compound, symmetry, case, theory, calculated bandgap energy [eV], expt.
orthorhombic La₃In₂, Immm, "(0 1 0)-oriented surface, slab thickness = 3.7 Å", HSE06 hybrid DFT, 0.0, -
trigonal SnBr₂, P3̄m1, "isolated sheet, 1L nanosheet", HSE06 hybrid DFT, 3.0, "bulk SnBr2 (Pnma): band gap = 3.5 eV (single crystal, 300 K, optical absorption)"
hexagonal YCuSi, P6₃/mmc, "(112̄0)-oriented surface, slab thickness = 4.1 Å", r2SCAN meta-GGA, 0.3, -
MgZrPtAg, F-43m, "(110) surface, 7.0 Å film", mBEEF, 0.0, -
CsCl-type ScZn, -, "(1 1 0)-oriented surface, slab thickness = 9.3 Å", HSE06 hybrid DFT, 0.0, -
tetragonal Li₄AlGa₃Se₈, I4̄m2, -, HSE06 hybrid DFT, 2.4, -
orthorhombic BaHg₂, Imma, "(1 1 0)-oriented surface, slab thickness = 4.3 Å", WC, 0.0, -
MgZnIn, P-6m2, -, DFT (PBEsol), 0.0, -